Crystal & Space group & Case & Method & Remark & Result & measured \\
\hline
KHS & R3m & (11-20) surface plane, 9.8 Å thick & LDA & - & CBM depth below vacuum 2.21 eV & - \\
In$_{2}$BiSbTe$_{4}$ & P2/m & neutral vacant Bi site (VBi), 32 atoms per supercell, pure elements as reference & PBEsol+D3(BJ) & doubtful: it includes the strain energy of another functional's geometry & defect formation enthalpy ΔH$_{f}$ 1.15 eV & - \\
Cd$_{3}$AlGa$_{2}$Bi$_{3}$Te$_{3}$ & Cm & - & r2SCAN+SOC & doubtful: it includes the strain energy of another functional's geometry & ΔE$_{mix}$ vs. R3m CdAlBiTe and R3m CdGaBiTe 1.478 meV atom⁻¹ & - \\
Ti$_{5}$Sn$_{2}$ intermetallic & C2/m & neutral vacant Sn site (VSn), 28-atom simulation cell, Sn-rich chemical potentials & PET-OMAD-S (machine-learned potential) & - & defect formation enthalpy ΔH$_{f}$ 3.48 eV & - \\
KRuO3 & R-3 & neutral K vacancy, 70-atom cell, from the pure elements & PBEsol & - & defect formation enthalpy ΔH$_{f}$ 2.46 eV & - \\
CsAg$_{2}$Br$_{3}$ (cesium silver bromide) & Cmcm & - & r2SCAN & - & average volume per atom 34.8 Å3/atom & - \\
Nb$_{3}$N (niobium nitride) & Pnma & Zr incorporated on the Nb sublattice (ZrNb) (14-fold site), site fraction 1/24 & PBEsol & - & substitution energy -0.33 eV & - \\
WRuO$_{4}$ (tungsten ruthenium oxide) & Cmmm & (100) surface plane, 10.2 Å thick & PBEsol & - & E$_{surf}$ 1.73 J/m² & - \\
Ti$_{3}$VC$_{2}$N$_{2}$ & Cm & - & MACE-MPA-0 (machine-learned potential) & without LO-TO splitting & highest Γ-point phonon frequency 660 cm⁻¹ & - \\
ScMo5 & Cmmm & neutral Sc-on-Mo antisite (next to 6 Mo and 2 Sc), 36-atom cell, Sc-rich & r2SCAN & - & defect formation enthalpy ΔH$_{f}$ 0.77 eV & - \\
B2 PdCu & Pm-3m & - & PET-OMAD-S (machine-learned potential) & - & average volume per atom 13.0 Å3/atom & volume = 13.34 Å³/atom (diffraction) \\
Ga$_{6}$P$_{3}$As$_{2}$Sb & Pmm2 & neutral vacant Ga site (VGa) (site 3 of 6), 24-atom simulation cell & r2SCAN & - & average outward displacement of the defect's nearest neighbors -0.034 Å; max. displacement of host atoms 0.180 Å & - \\